MACE-MPA-0 (machine-learned potential) predicts that orthorhombic ScCoSi in Pnma, #62 has an average volume per atom of 14.6 Å³ per atom. rev-vdW-DF2 gives orthorhombic SnGeTe2 in Pmn2_1, #31 (pressure: 1 GPa) an average volume per atom of 28.9 Å³ per atom. LAK predicts that hexagonal MoAs in P6_3/mmc, #194 has an average volume per atom of 16.6 Å³ per atom. PBE gives orthorhombic InGa3As2Sb2 in Cmm2, #35 (+2% (001) biaxial strain) an average volume per atom of 28.9 Å³ per atom. SevenNet-l3i5 (machine-learned potential) predicts that β-quartz GeO2 has an average volume per atom of 16.8 Å³ per atom. Experiment gives GeO2 (P42/mnm) a volume of 9.26 Å³/atom (diffraction). PET-OMat-S (machine-learned potential) gives half-Heusler LuPtBi an average volume per atom of 24.7 Å³ per atom. MACE-MPA-0+D3(BJ) (machine-learned potential) gives BaAg2SnSe4 in I222 (-3% uniaxial strain along [001]) an average volume per atom of 26.7 Å³ per atom. Experiment gives unstrained BaAg2SnSe4 (I222) a volume of 27.81 Å³/atom (298 K, diffraction). PBE gives orthorhombic PdIn4 in Ccce, #68 an average volume per atom of 24.7 Å³ per atom. MACE-MPA-0 (machine-learned potential) gives monoclinic TaNb3As2P2 in Cm, #8 an average volume per atom of 16.5 Å³ per atom. PBEsol gives Pd6GeSi2 in P-6 (-1.5% biaxial strain in the (0001) plane) an average volume per atom of 14.3 Å³ per atom. PET-MAD-S 1.6+D3(BJ) (machine-learned potential) predicts that trigonal TiZrS4 in P3m1, #156 (uniaxial [11-20] strain of +1.5%) has an average volume per atom of 21.4 Å³ per atom. PET-OMAD-S (machine-learned potential) gives trigonal GeSi7C8 in P3m1, #156 (uniaxial [0001] strain of -1.5%) an average volume per atom of 10.4 Å³ per atom. PBE predicts that tetragonal FePtPd3Ni3 in P-4m2, #115 has an average volume per atom of 13.5 Å³ per atom. MACE-MPA-0 (machine-learned potential) predicts that orthorhombic PbAl2HfO6 in Imm2, #44 has an average volume per atom of 11.0 Å³ per atom. PBE+D3(BJ) gives orthorhombic HfNBr in Pmmn, #59 (pressure: 8 GPa) an average volume per atom of 18.2 Å³ per atom. Measurements on HfNBr (Pmmn) at ambient pressure find a volume of 21.12 Å³/atom (diffraction). AM05 gives tetragonal CuO in P4_2/mmc, #131 an average volume per atom of 10.7 Å³ per atom. As measured, CuO (C2/c) has a volume of 10.13 Å³/atom (diffraction). TPSS gives cubic Au2Bi in Fd-3m, #227 (pressure: 1 GPa) an average volume per atom of 21.2 Å³ per atom. In experiments on Au2Bi (Fd-3m) at ambient pressure, the volume is 20.87 Å³/atom (diffraction). PBEsol gives tetragonal Co3Pt2Pd in P4/mmm, #123 (uniaxial [110] strain of +0.8%) an average volume per atom of 12.9 Å³ per atom. rigid-ion Morse (force field) gives tetragonal BaTiO3 in P4mm (+2% biaxial strain in the (110) plane) (remark: doubtful) an average volume per atom of 13.2 Å³ per atom. When unstrained BaTiO3 (P4mm) is measured, the volume is 12.85 Å³/atom (diffraction). PBE gives orthorhombic TiTa in Cmmm, #65 an average volume per atom of 17.7 Å³ per atom. PET-OMat-S (machine-learned potential) predicts that tetragonal CsKAgSbCl6 in P4_2/mmc, #131 has an average volume per atom of 31.6 Å³ per atom. r²SCAN predicts that orthorhombic SbNbO4 in Cmmm, #65 (pressure: 8 GPa) has an average volume per atom of 12.8 Å³ per atom. Experiment gives SbNbO4 (Pna21) at ambient pressure a volume of 13.47 Å³/atom (diffraction). PBE gives α-LiAlO2 (pressure: 3 GPa) an average volume per atom of 8.1 Å³ per atom. As measured, LiAlO2 (P41212) at ambient pressure has a volume of 10.43 Å³/atom (345 K, diffraction). PBE gives GePb2C3 in C2/m an average volume per atom of 18.5 Å³ per atom.